According to LAK, LaRuSn in P4/nmm has an average volume per atom of 26.6 Å3/atom.
According to HSE, Zr4CoNi in I422 has an average volume per atom of 18.2 Å3/atom.
According to r²SCAN, AlSb in F-43m (+2% uniaxial strain along [110]) has an average volume per atom of 29.8 Å3/atom. In the lab, unstrained AlSb (F-43m) shows a volume of 28.86 Å³/atom (diffraction).
At the HSE level, Sc3Ge in Pm-3m shows an average volume per atom of 20.8 Å3/atom.
At the HISS level, Y4SbS3 in Cmmm shows an average volume per atom of 23.0 Å3/atom.
At the SG4 level, Ti5Te in Cmmm (P = 8 GPa) shows an average volume per atom of 16.1 Å3/atom.
At the AM05 level, Zn2TeSe in P-4m2 shows an average volume per atom of 25.3 Å3/atom.
According to r²SCAN, VMn2Ga in I4/mmm (remark: doubtful) has an average volume per atom of 13.9 Å3/atom. Experiment gives VMn2Ga (Fm-3m) a volume of 14.15 Å³/atom (diffraction).
According to r2SCAN+D3(BJ), GaAlP2 in C2/m (P = 2 GPa) has an average volume per atom of 20.0 Å3/atom.
At the r2SCAN+D3(BJ) level, wolframite-type scandium niobate in P2/c shows an average volume per atom of 11.5 Å3/atom.
According to r²SCAN, Cd5SnS5Te in P3m1 has an average volume per atom of 22.5 Å3/atom.
According to r²SCAN, B2PAs in P-4m2 ([100] axis strained uniaxially by -3.6%) has an average volume per atom of 12.3 Å3/atom.